Computed values

Compound, Symmetry, Functional, R2SCAN gap with the coupling [eV], experiment
Na2LiGaP2, Cmce, r²SCAN + SOC, 1.90, -
ordered Sc0.125Ga0.875N, Cm, r²SCAN + SOC, 2.57, -
K3OCl, Pnma, r²SCAN + SOC, 1.57, -
AlH2P3O10, P21/c, r²SCAN + SOC, 6.75, -
C11H12N2O2, P-1, r²SCAN + SOC, 3.13, -
C4H6N4O4, P-1, r²SCAN + SOC, 3.34, -
C4H7NO2S, P212121, r²SCAN + SOC, 4.79, -
Na3H2Cl, P-3m1, r²SCAN + SOC, 4.59, -
Sb2(SO4)3, P21/c, r²SCAN + SOC, 4.61, -
Sr2Ge3O8, P21/c, r²SCAN + SOC, 3.73, -
CsRb2AcF6, C2/m, r²SCAN + SOC, 5.78, -
α-Zn3V2O8, -, r²SCAN + SOC, 3.06, "band gap 2.96 eV (powder, UV-vis absorption edge with integrating sphere)"